[DFT-PBEsol] MgFe₂Pd₉ intermetallic [I4/mmm, no. 139], I4/mmm order with 56% unlike pairs: volume = 14.3 Å³ per atom
[PET-OMat-S (machine-learned potential)] ZrNbGa₄ intermetallic [P6/mmm, no. 191]: volume = 17.2 Å³ per atom
[r2SCAN-L] SiGe [P4̄m2, no. 115]: volume = 21.4 Å³ per atom
[r2SCAN-L] scandium carbide Sc₄C₃ [I4̄3d, no. 220], -1.6% biaxial strain in the (110) plane: volume = 13.1 Å³ per atom
[r2SCAN+D3(BJ)] C₆Br₄O₆Ru₂ [C2/m, no. 12], at 2 GPa: volume = 17.3 Å³ per atom
[rSCAN] cubic TaC: volume = 11.1 Å³ per atom [lab value: volume 11.04 Å³/atom (diffraction)]
[PET-OMat-S (machine-learned potential)] calcium hafnium nitride CaHfN₂ [P4/nmm, no. 129]: volume = 15.9 Å³ per atom
[DFT-PBEsol] Au₄In₃Sn₃ intermetallic [P3m1, no. 156]: volume = 23.1 Å³ per atom
[rev-vdW-DF2] TiZr₃S₄Se₄ [P3m1, no. 156], +0.5% uniaxial strain along [1-100]: volume = 23.0 Å³ per atom
[DFT-r2SCAN] Y₉Al₃SO₂ [P3̄m1, no. 164], -0.75% uniaxial strain along [0001]: volume = 22.7 Å³ per atom
[DFT-PBEsol] Sc₄AuAg₂Al intermetallic [R3̄m, no. 166]: volume = 19.2 Å³ per atom
[SevenNet-0 (machine-learned potential)] lead copper oxide PbCu₃O₄ [Pc, no. 7] (remark: doubtful: it relaxed to a cell whose proportions differ from the given one's by over 8%): volume = 13.4 Å³ per atom